Calculated properties

We ran HSE on a substitutional vanadium impurity at the Zn site (site 1 of 3) in Cd3HgZn3Te7 (R3m) (1-in-9 replacement) and found that its calculated largest energy gap near the Fermi level is 0.952 eV, its calculated HOMO-LUMO energy gap ΔEHL is 0.952 eV, its total magnetic moment per cell is 3 μB and its largest single-site spin moment (m_max) is 2.705 μB. When neutral antisite Sb on the Ga sublattice (SbGa) (site 4 of 7) in Ga7P6Sb (R3m) (42-atom host supercell) is calculated with HSE (remark: doubtful), the calculated largest energy gap near the Fermi level is 0.435 eV. We ran evGW0@r²SCAN on In substituting for Sr in Sr2CrTaO6 (I4/m) (1 in 8) (remark: not the ground state) and found that its calculated largest energy gap near the Fermi level is 1.730 eV and its calculated HOMO-LUMO energy gap ΔEHL is 1.463 eV. When a substitutional Ge impurity at the Al site (GeAl) (site 2 of 3) in Ga2Al3N2P3 (P1) (1-in-9 replacement) is calculated with HSE, the calculated largest energy gap near the Fermi level is 0.350 eV and the calculated HOMO-LUMO energy gap ΔEHL is 0.000 eV. When undoped CdS (sphalerite, F-43m) is measured, the band gap is 2.4 eV. We ran HSE on a substitutional vanadium impurity at the Cd site in zinc-blende cadmium sulfide (F-43m) (1-in-16 replacement) (remark: doubtful: the moment doesn't fit the electron count, so bands are partly filled on this k-mesh) and found that its calculated largest energy gap near the Fermi level is 1.873 eV, its calculated HOMO-LUMO energy gap ΔEHL is 0.000 eV, its total magnetic moment per cell is 2.75 μB and its largest single-site spin moment (m_max) is 2.404 μB. When undoped LaAlO3 (perovskite, R-3c) is measured, the band gap is 5.6 eV. We ran LDA on a substitutional Ni impurity at the Al site (NiAl) in rhombohedral lanthanum aluminate (25% Ni-doped) (remark: doubtful) and found that its calculated largest energy gap near the Fermi level is 1.533 eV. Measurements on undoped Sc2S3 (Fddd) find a band gap of 2.53 eV (powder, diffuse reflection spectroscopy). When a substitutional vanadium impurity at the Sc site (site 1 of 2) in scandium(III) sulfide (Sc2S3) (Fddd) (1-in-16 replacement) is calculated with HSE, the calculated largest energy gap near the Fermi level is 1.808 eV, the calculated HOMO-LUMO energy gap ΔEHL is 1.808 eV, the total magnetic moment per cell is 2 μB and the largest single-site spin moment (m_max) is 1.846 μB. As measured, undoped GeBi2Te4 (trigonal, R-3m) has a band gap of 0.19 eV. We ran r²SCAN+rVV10 on a substitutional Hf impurity at the Bi site (HfBi) in GeBi2Te4 (R-3m) (1-in-8 replacement) and found that its calculated largest energy gap near the Fermi level is 1.004 eV and its calculated HOMO-LUMO energy gap ΔEHL is 0.000 eV. We ran HSE on a substitutional Hf impurity at the Ba site (HfBa) in Ba3W2O9 (R-3c) (1-in-6 replacement) and found that its calculated largest energy gap near the Fermi level is 2.885 eV and its calculated HOMO-LUMO energy gap ΔEHL is 1.873 eV. Experiment gives undoped CuBS2 (I-42d) a band gap of 3.61 eV (powder, UV-Vis diffuse reflectance). We ran DD-r²SCANH on a substitutional C impurity at the B site (CB) in CuBS2 (I-42d) (1-in-10 replacement) and found that its calculated largest energy gap near the Fermi level is 1.206 eV, its calculated HOMO-LUMO energy gap ΔEHL is 1.004 eV, its total magnetic moment per cell is 1 μB and its largest single-site spin moment (m_max) is 0.179 μB. When a substitutional S impurity at the F site (SF) (4-fold site) in Rb2KMnF6 (I4/m) (1-in-18 replacement) is calculated with DD-RSH-CAM, the calculated largest energy gap near the Fermi level is 4.685 eV, the calculated HOMO-LUMO energy gap ΔEHL is 4.685 eV, the total magnetic moment per cell is 11 μB and the largest single-site spin moment (m_max) is 3.848 μB. When F substituting for O (4-fold site) in KLaTi2O6 (C2/m) (1 in 18) is calculated with HSE, the calculated largest energy gap near the Fermi level is 3.428 eV, the calculated HOMO-LUMO energy gap ΔEHL is 1.865 eV, the total magnetic moment per cell is 1 μB and the largest single-site spin moment (m_max) is 0.629 μB. We ran HSE on a neutral missing H atom (VH) in CsHF (C2/m) (24-atom host supercell) (remark: doubtful: a hybrid seldom loses a moment, so this one has probably kept a false state from its start) and found that its calculated largest energy gap near the Fermi level is 6.471 eV, its calculated HOMO-LUMO energy gap ΔEHL is 0.000 eV, its total magnetic moment per cell is 0.000 μB and its largest single-site spin moment (m_max) is 0.000 μB. Experimentally, Bi1.5In0.5Se3 (alloy, R-3m) has a band gap of 0.6 eV (film, optical). When Bi3InSe6 (P21/m) is calculated with LDA, the calculated largest energy gap near the Fermi level is 0.372 eV and the calculated HOMO-LUMO energy gap ΔEHL is 0.372 eV. When P substituting for S (site 1 of 6) in Cd7ZnS8 (Amm2) (1 in 16) is calculated with GGA-PBEsol, the calculated largest energy gap near the Fermi level is 0.838 eV and the calculated HOMO-LUMO energy gap ΔEHL is 0.000 eV. When a neutral missing Te atom (VTe) in BeZnTe2 (P-4m2) (32-atom host supercell) is calculated with revPBE0, the calculated largest energy gap near the Fermi level is 3.219 eV and the calculated HOMO-LUMO energy gap ΔEHL is 3.219 eV.